Calculated properties

When CaGa2O4 (phase not stated) is measured, the static permittivity is 10.6 (ceramic, microwave frequency, sintered at 1275 C). We ran r²SCAN0 on calcium gallate (CaGa$_{2}$O$_{4}$) (Pna2$_{1}$, No. 33) and found that its static dielectric constant is 10.7.
In the lab, MgMoO4 (C2/m) shows a static permittivity of 7 (polycrystal, microwave measurement). We ran HSE06+D3 on wolframite-type magnesium molybdate and found that its static dielectric constant is 14.0.
When K2CrO4 (Pnma) is measured, the static permittivity is 7.3 (298 K, at 60 MHz). When K2CrO4 (Pnma) is calculated with revPBE+D3, the static dielectric constant is 7.8.
In the lab, BiNbO4 (Pnna) shows a static permittivity of 41 (ceramic, sintered at 920 C with ZnO-B2O3 aid, microwave frequency). We ran PBE0 on alpha-bismuth niobate and found that its static dielectric constant is 49.2.
We ran HSE06 hybrid DFT on magnesium thiogallate (MgGa$_{2}$S$_{4}$) (C2/c, No. 15) and found that its static dielectric constant is 9.2.
When CaCO3 (R-3c) is measured, the static permittivity is 8 (calcite). When calcite calcium carbonate is calculated with HSEsol, the static dielectric constant is 8.0.
In the lab, AgGaS2 (I-42d) shows a static permittivity of 8.41 (average over crystal directions). When chalcopyrite silver thiogallate is calculated with HSEsol, the static dielectric constant is 8.4.
Experimentally, Sr(N3)2 (Fddd) has a static permittivity of 8.3. We ran HSE06 hybrid DFT on Sr(N3)2 (Fddd) and found that its static dielectric constant is 6.6.
Experimentally, Sr5Nb4O15 (P-3c1) has a static permittivity of 40 (polycrystal, 93% dense, microwave resonator). When Sr$_{5}$Nb$_{4}$O$_{15}$ (P-3c1, No. 165) is calculated with HSE06 hybrid DFT, the static dielectric constant is 80.2.
Experiment gives B4C (R-3m) a static permittivity of 10 (rhombohedral). We ran r2SCAN meta-GGA on rhombohedral boron carbide and found that its static dielectric constant is 8.7.
Experimentally, Si (Fd-3m) has a static permittivity of 11.7 (300 K). We ran r²SCANh on silicon (Si) and found that its static dielectric constant is 11.1.
When scheelite-type lithium gadolinium fluoride is calculated with GGA-PBE, the static dielectric constant is 9.0.
Experimentally, SrO (Fm-3m) has a static permittivity of 13.1 (rocksalt). When rock-salt SrO (Fm-3m) is calculated with r²SCAN0, the static dielectric constant is 15.3.
Experiment gives Be3Al2Si6O18 (P6/mcc) a static permittivity of 6.75 (beryl). When Be$_{3}$Al$_{2}$Si$_{6}$O$_{18}$ beryl is calculated with revPBE, the static dielectric constant is 5.7.
We ran r²SCAN+rVV10 on bismuth telluroiodide (BiTeI) (P3m1, No. 156) and found that its static dielectric constant is 25.6.
We ran GGA-PBE on high-temperature monoclinic Bi$_{2}$MoO$_{6}$ and found that its static dielectric constant is 36.2.
As measured, ZnMoO4 (P-1) has a static permittivity of 8.67 (ceramic, microwave frequency). We ran r²SCANh on alpha-zinc molybdate and found that its static dielectric constant is 8.4.
As measured, LiH (Fm-3m) has a static permittivity of 12.9 (298 K, 7Li isotope). When LiH (Fm-3m) is calculated with HSE06+D3, the static dielectric constant is 11.7.
As measured, CaMoO4 (I41/a) has a static permittivity of 10.79. When scheelite-type calcium molybdate (I4$_{1}$/a, No. 88) is calculated with DFT-LDA, the static dielectric constant is 12.1.
In the lab, Y3Fe5O12 (Ia-3d) shows a static permittivity of 15 (garnet, commercial microwave garnet). When YIG (YIG) is calculated with r²SCAN+U, with HSE06's ε∞, the static dielectric constant is 16.0.
As measured, PbHfO3 (Pbam) has a static permittivity of 390 (300 K, at 100 kHz). When antiferroelectric orthorhombic lead hafnate is calculated with PBE+D3, the static dielectric constant is 91.9.
Experiment gives GdScO3 (Pnma) a static permittivity of 23.8 (capacitance at room temperature). We ran PBE0 on gadolinium scandate (GdScO$_{3}$) (Pnma, No. 62) and found that its static dielectric constant is 25.3.
In the lab, SmScO3 (Pnma) shows a static permittivity of 24 (capacitance at room temperature). We ran r²SCANh on samarium scandate (SmScO$_{3}$) (Pnma, No. 62) and found that its static dielectric constant is 22.8.
In experiments on Li2CO3 (C2/c), the static permittivity is 4.9 (monoclinic, at 166 kHz). When monoclinic lithium carbonate is calculated with revPBE, the static dielectric constant is 5.8.